Calculated properties

Task: estimate the MACE-MPA-0 (machine-learned potential) result for BaPbZr2S6 (P4/mmm).
Answer: cell volume per atom 25.3 Å^3/atom

Q: What does PBEsol give for C14 TaCo₂ (#194)?
A: The cell volume per atom is 12.3 Å^3/atom.
In experiments on TaCo2 (Fd-3m), the volume is 12.59 Å³/atom (diffraction).

Task: estimate the LDA result for Ga₄PAsSb₂ (#156).
Answer: cell volume per atom 24.6 Å^3/atom

Task: estimate the LAK result for PtTl₄ (#229).
Answer: cell volume per atom 34.8 Å^3/atom

Q: What does PET-MAD-S 1.6 (machine-learned potential) give for Ga₃Al₂P₃As₂ (#44)?
A: The cell volume per atom is 21.3 Å^3/atom.

Task: estimate the PBEsol result for cubic perovskite BaBiO₃ (geometry optimized from trigonal R32).
Answer: cell volume per atom 16.6 Å^3/atom
In the lab, BaBiO3 (C2/m) shows a volume of 16.51 Å³/atom (diffraction).

Q: What does PBE give for WMoO₆ (#99)?
A: The cell volume per atom is 14.5 Å^3/atom.

Task: estimate the rev-vdW-DF2 result for MnSbTe₃ (#12).
Answer: cell volume per atom 29.1 Å^3/atom